{"formula": "chalcopyrite CuGaTe2", "case": "-0.75% [001] uniaxial strain", "xc": "DFT (PBE)", "strain energy [meV atom⁻¹]": 0.226, "uniaxial stress (+ tensile, − compressive) [GPa]": -0.324}
{"formula": "Mg5S6Zn", "sg": "Cmmm", "xc": "r2SCANh", "calculated E_gap [eV]": 2.51}
{"formula": "Co2Pt3PdNi2", "sg": "Pmm2", "case": "-3% biaxial strain in the (100) plane", "xc": "DFT (PBE)", "a-axis lattice constant [Å]": 3.881, "cell parameter along the b axis [Å]": 3.706, "lattice parameter c [Å]": 7.278, "mass density [g/cm^3]": 14.71, "average nearest-neighbour interatomic distance [Å]": 2.554, "distance from palladium to the closest atom in its first coordination shell [Å]": 2.590}
{"formula": "Ca2Cl2CuO2", "sg": "I4/mmm", "xc": "DFT (LDA)", "ΔHf [eV/atom]": -2.46}
{"formula": "GeO4Zr", "sg": "I-4m2", "xc": "PBEsol+U", "GH [GPa]": 49.40, "E_Hill [GPa]": 135.2, "elastic constant C11 [GPa]": 297.7, "elastic constant C12 [GPa]": 91.39, "elastic constant C13 [GPa]": 130.2}
{"formula": "F8K2MnV", "sg": "P2/c", "xc": "PBE+U", "volume per atom [Å3/atom]": 15.3}
{"formula": "As2IrZn", "sg": "R3m", "xc": "DFT (PBEsol)", "density of electronic states g(E) within roughly 0.2 eV on either side of the Fermi level [states/eV per atom]": 0.433, "Fermi-surface average of vF [10⁵ m/s]": 5.654}
{"formula": "BaO6PbTi2", "sg": "Pmm2", "case": "+4.5% shear deformation between [001] and [010]", "xc": "DFT (PBEsol)", "calculated E_gap [eV]": 2.05}
{"formula": "ordered Al1.5Ga1.5N2Sb", "sg": "Amm2", "xc": "optB88-vdW", "remark": "doubtful: it includes the strain energy of another functional's geometry", "ΔHf [eV/atom]": -0.36}
{"formula": "BP", "sg": "Fmm2", "xc": "GFN1-xTB (tight binding)", "volume per atom [Å3/atom]": 16.1, "measured": "BP (F-43m): volume = 11.68 Å³/atom (diffraction)"}
{"formula": "LaNaO6Sn2", "sg": "I-42m", "xc": "SevenNet-l3i5 (machine-learned potential)", "remark": "without LO-TO splitting", "maximum zone-center phonon frequency (no LO-TO splitting) [1/cm]": 719}
{"formula": "HgZnS2", "sg": "P3m1", "case": "-0.5% biaxial strain in the (10-10) plane", "xc": "HSE06@PBE", "calculated E_gap [eV]": 1.47}